Q: What does HISS give for SrRh2SiGe [P4/nmm]?
A: The volume per atom is 18 A^3/atom.

Q: What does DFT-PBEsol give for tetragonal Rh₈Ir [I4/mmm, no. 139] (at 4 gigapascals)?
A: The volume per atom is 13 A^3/atom.

Task: estimate the MACE-MPA-0 (machine-learned potential) result for orthorhombic Ni₆Al₅Pb [Cmmm, no. 65].
Answer: volume per atom 13 A^3/atom

Q: What does DFT-r2SCAN give for monoclinic TiSn₃S₆Se₂ [C2, no. 5] (biaxially strained by +0.8% in the (100) plane)?
A: The volume per atom is 24 A^3/atom.

Task: estimate the DFT-PBEsol result for orthorhombic BaMg₂Pd [Cmcm, no. 63].
Answer: volume per atom 26 A^3/atom

Q: What does DFT-r2SCAN give for trigonal TiCo₂NiSi₅ [P3m1, no. 156] (uniaxially strained by +0.8% along [11-20])?
A: The volume per atom is 13 A^3/atom.

Experimentally, LaVO3 (Pnma) has a volume of 12.11 Å³/atom (diffraction).
Q: What does DFT-PBEsol give for orthorhombic lanthanum vanadite [Imma, no. 74]?
A: The volume per atom is 11 A^3/atom.

Task: estimate the rVV10 result for rhombohedral C₄F₆ [R-3m, no. 166].
Answer: volume per atom 13 A^3/atom

As measured, unstrained VAu2 (Cmcm) has a volume of 15.93 Å³/atom (diffraction).
Q: What does PET-OMat-S (machine-learned potential) give for orthorhombic VAu₂ [Cmcm, no. 63] (uniaxially strained by -4.5% along [100]) (remark: doubtful)?
A: The volume per atom is 16 A^3/atom.

Task: estimate the PET-MAD-S 1.6 (machine-learned potential) result for Ti3TaIn2C2 [P3m1].
Answer: volume per atom 15 A^3/atom

Task: estimate the SevenNet-l3i5 (machine-learned potential) result for tetragonal La₃Ni₂N₆ [I4/mmm, no. 139] (at 6 gigapascals).
Answer: volume per atom 13 A^3/atom

Q: What does DFT-HSE06 give for trigonal Cs₂YScSe₄ [P-3m1, no. 164] (biaxially strained by +1.2% in the (11-20) plane)?
A: The volume per atom is 31 A^3/atom.

Q: What does DFT (LDA) give for monoclinic Rh₂Co [Cm, no. 8] (magnetic configuration: parallel)?
A: The volume per atom is 12 A^3/atom.

Task: estimate the DFT-r2SCAN result for monoclinic Ru₇Al₃ [C2/m, no. 12] (at 8 gigapascals).
Answer: volume per atom 13 A^3/atom

Q: What does DFT-r2SCAN give for Zr3Ru3GeSi2 [P-62m]?
A: The volume per atom is 16 A^3/atom.

Task: estimate the DFT-PBEsol result for monoclinic HfZrTa₄Mo₂C₆ [Pm, no. 6] (biaxially strained by -1.5% in the (010) plane).
Answer: volume per atom 12 A^3/atom